Computed values

compound	symmetry	method	atomic volume [Å^3/atom]	measured
GeZr2	I4/mcm	DFT-PBEsol	19.4	-
NbSeTe	P6_3mc	vdW-DF3-opt2	23.7	-
Ni2Sc3	R-3	DFT-r2SCAN	18.0	-
HgP2	P6_3/mmc	r2SCANh	23.7	-
Ag3Ga2InSe6	I-4	DFT-r2SCAN	25.9	-
NdP3O9	C2221	r2SCAN+rVV10	13.3	volume = 13.35 Å³/atom (diffraction)
rutile germania	P4_2/mnm	DFT-r2SCAN	9.3	volume = 9.22 Å³/atom (diffraction)
CaO9Zr4	P4/n	DFT-HSE06	12.0	-
CdHg2MgTe4	I-42m	DFT-r2SCAN	35.0	-
Cu3FeNa4O8	R-3m	DFT-r2SCAN	10.2	-
TbCu4Ga	Cmmm	DFT-r2SCAN	15.0	-
ScZn12	I4/mmm	DFT-r2SCAN	14.7	volume = 15.36 Å³/atom (diffraction)